{"formula": "rock-salt tin(II) selenide(110) surface", "sg": "Fm3̄m", "case": "12.6 Å film", "xc": "HSE03", "VBM depth below vacuum [eV]": 4.54, "measured": "SnSe (orthorhombic (GeS-type, Pnma)): ionisation energy 4.92 eV ((100) face, XPS secondary cut-off)"}
{"formula": "Sr₄HgPb₂(112̄0) surface", "sg": "R3̄m", "case": "8.5 Å film", "xc": "HSE06", "VBM depth below vacuum [eV]": 3.08}
{"formula": "Hf₃TaAl₂C₂", "sg": "P3m1", "xc": "optB88-vdW", "N(E) within ~0.4 eV of EF [states/eV per atom]": 0.323}
{"formula": "CoCu8", "sg": "I4/mmm", "xc": "PET-OMat-S (machine-learned potential)", "cell volume per atom [Å³/atom]": 11.7}
{"formula": "rutile NiF2", "sg": "P42/mnm", "case": "Sb substituting for Ni, 1 in 8", "xc": "HSE06", "calculated largest spacing between adjacent energy levels near the Fermi level [eV]": 3.537, "total spin moment per cell [μB]": 3, "largest local spin magnetic moment μ_spin [μB]": 1.806, "measured": "undoped NiF2 (P42/mnm): band gap 9.0 eV"}
{"formula": "Cu₂ZnI₄(101) surface", "sg": "I4̄2m", "case": "21.3 Å film", "xc": "r2SCAN", "surface energy [J m-2]": 0.12}
{"formula": "Cu3SbTe3Se", "sg": "Cm", "xc": "SG4", "N(E) within ~0.4 eV of EF [states/eV per atom]": 0.404}
{"formula": "ZrNbRuC(112̄0) surface", "sg": "P6̄m2", "case": "7.8 Å film", "xc": "PBEsol", "E_vac − EF [eV]": 3.59}